Simulation summary

- LiFePO4 (space group Pnma): r²SCAN+D3 (remark: D3 may have made this false) Fe spin moment 3.39 Bohr magnetons; vs experiment: ordered moment = 3.8 μB (olivine, for Fe, neutron diffraction)
- gillespite I (BaFeSi₄O₁₀): vdW-DF2 Fe spin moment 3.33 Bohr magnetons
- CaFe4Sb12 (space group Im-3): rev-vdW-DF2 Fe spin moment 0.57 Bohr magnetons
- siderite (FeCO₃) (space group R3̄c): revPBE+D3 (remark: D3 may have made this false) Fe spin moment 3.37 Bohr magnetons; vs experiment: ordered moment = 5 μB (calcite type, for Fe, neutron diffraction)
- delafossite CuFeO2 (space group R-3m): revPBE Fe spin moment 3.66 Bohr magnetons; vs experiment: ordered moment = 4.4 μB (delafosite, for Fe)
- L12 FeNi3 (space group Pm-3m): MS2 Fe spin moment 3.05 Bohr magnetons, Ni spin moment 0.86 Bohr magnetons; vs experiment: ordered moment = 2.99 μB (Cu3Au type, for Fe, ordered state), ordered moment = 0.62 μB (Cu3Au type, for Ni, ordered, neutron diffraction)
- orthorhombic Ca₂Fe₂O₅ (space group Pnma): r²SCAN+D3 Fe spin moment 3.73 Bohr magnetons; vs experiment: ordered moment = 4.5 μB (for Fe, 4.2 K)
- monoclinic FeTe₂O₅Br (space group P2₁/c): r²SCANh Fe spin moment 3.93 Bohr magnetons; vs experiment: ordered moment = 4.02 μB (single crystal, for Fe, amplitude of incommensurate modulated moment, combined 1.8 K and 5 K data, neutron diffraction)
- orthorhombic Fe₇C₃ (space group Pnma): rVV10 Fe spin moment 1.83 Bohr magnetons
- orthorhombic LaFeO₃: r²SCAN Fe spin moment 3.80 Bohr magnetons; vs experiment: ordered moment = 4.6 μB (orthorhombic perovskite, for Fe)
- rhombohedral LuFe₂O₄ (space group R3̄m): vdW-DF2 Fe spin moment 3.37 Bohr magnetons
- hexagonal PbFe₁₂O₁₉ (space group P6₃/mmc): RPBE Fe spin moment 3.64 Bohr magnetons, O spin moment 0.41 Bohr magnetons
- D03 Fe₃Ga: PBE Fe spin moment 2.43 Bohr magnetons; vs experiment: ordered moment = 1.5 μB (for Fe, 298 K, site A)
- L21 Fe₂VSn: vdW-DF-cx Fe spin moment 1.30 Bohr magnetons, V spin moment 0.00 Bohr magnetons
- orthorhombic TbFeO₃ (space group Pnma): PBE0 (remark: 4f moments left out) Fe spin moment 3.98 Bohr magnetons; vs experiment: ordered moment = 4.8 μB (for Fe, 97 K)
- ε-FeSi: rVV10 Fe spin moment 0.00 Bohr magnetons
- orthorhombic PbFeO(BO₃) (space group Pnma): HSE06+D3 Fe spin moment 3.98 Bohr magnetons
- beta-FeSO₄: B3LYP Fe spin moment 3.42 Bohr magnetons; vs experiment: FeSO4 (orthorhombic, Cmcm): ordered moment = 4.1 μB (for Fe, 4.2 K)
- 1T-FeI₂: BEEF-vdW Fe spin moment 3.44 Bohr magnetons; vs experiment: ordered moment = 3.7 μB (for Fe)
- lawrencite (FeCl₂) (space group R3̄m): r²SCAN0 Fe spin moment 3.66 Bohr magnetons; vs experiment: ordered moment = 4.4 μB (hexagonal, for Fe, neutron diffraction)
- rhombohedral BiFeO₃: PBE0 Fe spin moment 3.93 Bohr magnetons; vs experiment: ordered moment = 4.11 μB (rhombohedrally distorted perovskite, single crystal, for Fe)
- orthorhombic Fe₃Al₂Si₄ (space group Cmcm): PBE0 Fe spin moment 1.09 Bohr magnetons
- trigonal RbFeMo₂O₈ (space group P3̄m1): r²SCAN+D3 (remark: D3 may have made this false) Fe spin moment 3.95 Bohr magnetons; vs experiment: RbFeMo2O8 (P-3): ordered moment = 3.9 μB (for Fe)
- CaFeSi₂O₆ hedenbergite: B3LYP Fe spin moment 3.45 Bohr magnetons